Simulation summary

As measured, Li2In2SiS6 (Cc) has a volume of 21.87 Å³/atom (296 K, diffraction). Within DFT (r2SCAN), Li₂In₂SiS₆ (Cc, No. 9) is found to have a volume per atom of 22.3 Å^3/atom.
α-magnesium pyrovanadate (P2₁/c, No. 14) was studied in hybrid DFT (HSE06), where its BTE-calculated κ_latt in the direction of easiest heat flow at 300 K (DFT-HSE06) equals 6.44 W/(m·K).
Within DFT (r2SCAN), the (01-11) surface of TiMoAs2 (P-3m1) is found to have an E_surf of 1.09 J/m2.
Within DFT (r2SCAN), Ba₃Pd₄Tl₇ (C2/m, No. 12) is found to have a calculated E_gap of 0.00 eV.
Within r2SCANh, LiMgBN₂ (I4̄m2, No. 119) is found to have a calculated E_gap of 3.66 eV.
Within r2SCAN, quasi-harmonic to first order, MgZn4S5 (P3m1) is found to have an average Grüneisen parameter at 300 K (r2SCAN) of 0.69 and a thermal pressure coefficient αK_T at 300 K calculated with r²SCAN of 1.27 MPa/K.
Within DFT (r2SCAN), Li₂CuSb (F4̄3m, No. 216) is found to have a lattice contribution to the thermal conductivity at 300 K, maximized over direction (Boltzmann equation, r2SCAN functional) of 3.88 W/(m·K).
InSnS₃ (R3̄, No. 148) was studied in r2SCAN+rVV10, where its rigidity modulus equals 18 GPa and its Young's modulus E equals 48 GPa.
CuCoBr₄ (I4̄, No. 82) was studied in HSE06 with independent particles, where its electronic contribution to the relative permittivity from HSE06 bands at the independent-particle level equals 3.86 and its linear absorption coefficient at a wavelength of 193 nm from HSE06 hybrid-functional bands equals 20.529 per μm.
Within r2SCAN, at 300 K with vibrations, Fe3Ni2 (R-3m) is found to have a mean atomic volume at T = 300 K (r²SCAN, lattice vibrations included) of 11.57 Å^3/atom.
Within r2SCAN+U, SrBi3Fe3TiO12 (R3) is found to have a calculated E_gap of 2.63 eV.
Ag2HgSnTeSe3 (P1) was studied in hybrid DFT (HSE06), where its calculated min. direct gap equals 0.57 eV, its volumetric mass density equals 6.27 g/cm^3 and its decomposition energy (negative if stable) equals 2 meV per atom.